Computed values

Compound & Symmetry & System & Functional & Remark & Result & expt. \\
\hline
Fe3SSe2 & P4/nmm & - & DFT (r2SCAN) & - & average DOS within approximately ±0.4 eV of the Fermi level 0.663 states/eV per atom & - \\
tetragonal Ge & I4/mmm & Immm starting geometry & RPBE & - & average DOS within approximately ±0.4 eV of the Fermi level 0.455 states/eV per atom & - \\
Ba3HfSn2S9 & Cmmm & on the lattice of Pb3HfSn2S9 & DFT (r2SCAN) & doubtful & average DOS within approximately ±0.4 eV of the Fermi level 0.179 states/eV per atom & - \\
TaWS4 & Cm & +3.6% uniaxial strain along [100] & PBE+D3(BJ) & doubtful: the average over energy may be far from the value at the Fermi level itself, and can even change the other way & average DOS within approximately ±0.4 eV of the Fermi level 0.321 states/eV per atom & - \\
tetragonal Ta$_5$Si$_3$ & - & - & rev-vdW-DF2 & - & average DOS within approximately ±0.4 eV of the Fermi level 0.374 states/eV per atom & - \\
tetragonal Mn2Sb & P4/nmm & -1.5% uniaxial strain along [001] & DFT-PBE & - & average DOS within approximately ±0.4 eV of the Fermi level 0.879 states/eV per atom; maximum local spin moment 3.204 μB; applied uniaxial stress (σ > 0 for tension) -1.131 GPa & unstrained Mn2Sb (P4/nmm): ordered moment 3.87 μB (for Mn, the larger of two Mn sites' moments, by neutron diffraction) \\
orthorhombic CaFe$_2$O$_4$ (calcium iron oxide) & Cmcm & - & DFT-PBEsol & - & average DOS within approximately ±0.4 eV of the Fermi level 0.677 states/eV per atom; spin polarization near the Fermi level -32.08 %; maximum local spin moment 3.120 μB & CaFe2O4 (Pnma): ordered moment 4 μB (for Fe, 4.2 K) \\
Hf3CN2 & C2/m & -3% biaxial strain in the (001) plane, other dimensions held & AM05 & - & average DOS within approximately ±0.4 eV of the Fermi level 0.232 states/eV per atom; energy relative to the unstrained structure 50.14 meV/atom; average of the two in-plane principal stresses (tension taken as positive) -25.08 GPa & - \\